Simulation summary

copper magnesium aluminum selenide CuMg2AlSe4 [I-42m] by PBEsol, with the gap widened to HSE06's → high-frequency dielectric constant with the band gap corrected to the HSE06 value 5.1, static dielectric constant ε_0 with a scissor correction to the HSE06 gap 7.4
Na3Li3Fe2F12 [Ia-3d] by r²SCAN → average volume per atom 11.6 Å3/atom [experiment: volume 11.88 Å³/atom (diffraction)]
germanium dioxide (GeO2) [P-31m], temperature: 300 by r²SCAN → phonon thermal conductivity κ_ph in the direction where it is highest, from the Boltzmann equation with r2SCAN at 300 K 25.06 W/m-K, isotopically pure average lattice thermal conductivity at 300 K (r2SCAN, BTE) 22.96 W/m-K, fractional four-phonon contribution to the inverse lifetime of heat-carrying phonons at 300 K from Boltzmann transport theory at the r2SCAN level 2.1 %, κ-weighted median phonon MFP (r2SCAN, BTE, 300 K) 61.1 nm, κ_ph,a (300 K, r2SCAN BTE) 20.78 W/m-K, κ_lat,b (300 K, BTE, r2SCAN) 20.78 W/m-K [experiment: GeO2 (P42/mnm): thermal conductivity 52.9 W/(m K) (film, 1100 nm, along c, 300 K, time-domain thermoreflectance)]
BeAl2GeN4 [I-42m] by r²SCAN → K_0 206 GPa
ReTcAlB2 [Cmcm] by r²SCAN → crystallographic density D_x 10.51 g/cm^3, formation energy with respect to competing phases 82 meV atom⁻¹, atomization energy per atom 6.34 eV per atom, D(E_F) 0.31 per eV per atom
Br3 Nb1 Se1(100) surface [P2/c] by r2SCAN+rVV10 → E_surf 0.14 J/m2
zinc beryllium telluride Zn2BeTe3 [Cmc2_1] by r²SCAN → r2SCAN electronic dielectric constant 7.43
niobium vanadium silicide Nb2VSi6 [C222] by r²SCAN → modulus of elasticity in shear 151 GPa, tensile modulus 356 GPa
scandium nitride Sc3N2 [P-3m1] by r2SCAN+D4 → modulus of elasticity in shear 81 GPa, tensile modulus 202 GPa
CdBe2Te3 [Cc], (101) surface by r2SCAN+rVV10 → E_surf 0.46 J/m2
Tl2SrTiS4 [P21212], (001) surface by r2SCAN+rVV10 → E_surf 0.36 J/m2
NaMgSb [P4/nmm] by r2SCAN+rVV10 → crystallographic density D_x 3.46 g/cm^3, formation energy with respect to competing phases -122 meV atom⁻¹, atomization energy per atom 2.56 eV per atom
B7 P7 Si2(01-15) surface [R3m] by r²SCAN → E_surf 1.74 J/m2
La2 O1 Si1 [P4/nmm], spin-orbit: if heavy by r2SCAN with the coupling to phonons → electronic heat capacity coefficient calculated with r2SCAN, after any correction for spin-orbit interaction 3.60 mJ/(mol K²)
platinum hafnium sulfide PtHfS4 [R-3m] by r2SCAN+rVV10 → K_0 43 GPa
bismuth vanadium oxide Bi24V2O41 [P222] by r²SCAN → high-frequency dielectric constant 5.60, min ω_opt(Γ) 21 cm-1, max. Gamma-point phonon frequency (incl. LO/TO splitting) 819 cm-1, mean infrared-active phonon frequency 48 cm-1
intermetallic K3Na3Bi2 [P-4m2] by r2SCAN+rVV10, at 300 K with vibrations → phonon-corrected volume V at 300 K from the r2SCAN meta-GGA 33.18 Å3/atom
lithium niobium tungsten oxide Li5Nb5WO18 [P3] by r2SCANh → average volume per atom 10.8 Å3/atom
indium aluminum phosphide InAl3P4 [Pmn2_1] by HSE → average volume per atom 21.7 Å3/atom
In2 O12 P2 S1 Tl2 [P2_12_12_1] by HSE → computed direct gap E_g^dir 5.75 eV, crystallographic density D_x 5.63 g/cm^3, formation energy with respect to competing phases -2 meV atom⁻¹
nickel manganese chromium oxide NiMnCr2O6 [R3] by r2SCAN+U → computed direct gap E_g^dir 1.22 eV
K1 S2 Sb1(203) surface [C2/c] by r2SCAN+rVV10 → E_surf 0.29 J/m2
Li2SiS3 [Imm2], temperature: 300, grain: 20 by r²SCAN → phonon thermal conductivity κ_ph in the direction where it is highest, from the Boltzmann equation with r2SCAN at 300 K 22.77 W/m-K, isotopically pure average lattice thermal conductivity at 300 K (r2SCAN, BTE) 13.36 W/m-K, fractional four-phonon contribution to the inverse lifetime of heat-carrying phonons at 300 K from Boltzmann transport theory at the r2SCAN level 13.9 %, κ-weighted median phonon MFP (r2SCAN, BTE, 300 K) 60.1 nm, κ_ph,a (300 K, r2SCAN BTE) 22.77 W/m-K, κ_lat,b (300 K, BTE, r2SCAN) 7.51 W/m-K
intermetallic HfTa2Nb5 [R3m] by r2SCAN with the coupling to phonons → γ (r2SCAN) 48.47 mJ/(mol K²)